Computed values

crystal, symmetry, system, measured, method, remark, result
ScHf₂N₂, "Immm, No. 71", -, -, DFT-PBEsol, -, cell volume per atom 13.7 Å³ per atom
Mg₄SiGeO₈, "F4̄3m, No. 216", -, -, DFT (r2SCAN), -, density ρ 3.988 g cm⁻³; nearest-neighbor distance averaged over all atoms 1.812 Å; a-axis length 8.158 Å; mean interatomic distance between silicon and its 4 nearest neighbouring atoms 1.673 Å; mean interatomic distance between germanium and its 4 nearest neighbouring atoms 1.771 Å
YSc₂AlN₄, "R3̄m, No. 166", (101̄0) in-plane biaxial strain of -1.6%, -, hybrid DFT (HSE06), -, a-axis length 3.193 Å; c 30.50 Å; density ρ 4.911 g cm⁻³; nearest-neighbor distance averaged over all atoms 2.189 Å; shortest Al–X distance (X in the first shell) 2.107 Å; longest Al bond length in the first coordination shell 2.196 Å
cubic strontium chloride, -, [110] axis strained uniaxially by -1.6%, unstrained SrCl2 (Fm-3m): band gap = 7.5 eV, PBEsol+D3(BJ), -, computed smallest direct gap 5.299 eV
KAlSe₂, "R3̄m, No. 166", -, -, DFT (r2SCAN), -, computed energy gap 2.37 eV
strontium orthogermanate, "I4/mmm, No. 139", (001) in-plane biaxial strain of +2%, -, PBEsol+D3(BJ)-ATM, without LO-TO splitting, ω_max(Γ) 587 cm⁻¹
2-MnP4, P-1, -1% biaxial strain in the (010) plane, "unstrained MnP4 (monoclinic 8-layer (8L), C2/c): band gap = 0.28 eV (single crystal, thermal gap, twice the resistivity activation energy, resistivity vs temperature)", DFT (r2SCAN), -, computed smallest direct gap 0.680 eV
AgHg₂LuSe₂S₂, "Cm, No. 8", -, -, DFT-PBEsol, -, formation energy from the elements -0.61 eV/atom
NaAgTiF₆, "P312, No. 149", -, -, SevenNet-l3i5+D3(BJ) (machine-learned potential), -, isotropic shear modulus μ (Hill approximation) 10.75 GPa; Young's modulus E in the Hill approximation 28.98 GPa; c11 56.78 GPa; c12 35.74 GPa; c13 20.65 GPa; c33 34.64 GPa
Pb5C2Ge3, R3m, at 4 GPa, -, optPBE-vdW, -, cell volume per atom 25.9 Å³ per atom
BaSr₅Si₂O₁₀, "Fmm2, No. 42", -, -, DFT (r2SCAN), doubtful, harmonic mean of the directional hole effective masses 1.289 m_0
full-Heusler MnFe₂Si, -, [001] axis strained uniaxially by -0.75%, -, DFT (LDA), -, N(E) within ~0.2 eV of E_F 1.026 states/eV per atom; Fermi-surface average of v_F 1.316 10⁵ m/s; spin polarization near the Fermi level 95.24 %; highest spin moment of any atom 2.271 μB
Ti₃NiRh₂, "P4/mmm, No. 123", -, -, RPA@r²SCAN, -, formation energy from the elements -0.61 eV/atom
MgHg2S3, Cc, +2.4% uniaxial strain along [010], -, hybrid DFT (HSE06), -, longest Hg bond length in the first coordination shell 2.570 Å; mean strain normal to the load axis -0.845 %
Mo₃N, "P6̄m2, No. 187", -, -, DFT-PBEsol, -, cell volume per atom 12.8 Å³ per atom
SiGeO4, Pnc2, -, -, rMS-RPBEl, -, computed energy gap 3.52 eV
Pd₂CdCu₃, "P4/mmm, No. 123", -, -, HISS, -, cell volume per atom 14.3 Å³ per atom
LaAuGa₂Al₄, "P4/mmm, No. 123", -, -, r²SCAN+SOC, -, N(E) within ~0.2 eV of E_F 0.209 states/eV per atom
VIr3, Pm-3m, -, -, SCAN, -, computed energy gap 0.00 eV
Cs₄NaLi₃Se₄, "I4̄2m, No. 121", -, -, DFT (LDA), -, cell volume per atom 27.8 Å³ per atom
Mg2CdZnSe2S2, Cm, -, -, vdW-DF-C09, -, cell volume per atom 24.4 Å³ per atom
MgGeO3, P21/m, -, "MgGeO3 (C2/c): volume = 10.88 Å³/atom (293 K, diffraction)", rVV10, -, cell volume per atom 12.4 Å³ per atom
RuCo8, I4/mmm, -, -, DFT (LDA), -, N(E) within ~0.2 eV of E_F 1.711 states/eV per atom; spin polarization near the Fermi level -24.04 %; highest spin moment of any atom 1.497 μB
potassium niobate, "R3̄, No. 148", -, "KNbO3 (Amm2): electronic permittivity = 4.69, refractive index = 2.3; KNbO3 (orthorhombic, Amm2): size of the birefringence = 0.1323 (single crystal, at 1064 nm)", r²SCAN+D3(BJ), -, lowest zone-centre optic mode frequency (negative when imaginary) 117.5 cm⁻¹; ⟨ε_∞⟩ 3.614; isotropically averaged refractive index n(λ → ∞) 1.901; optical birefringence (extraordinary minus ordinary) -0.321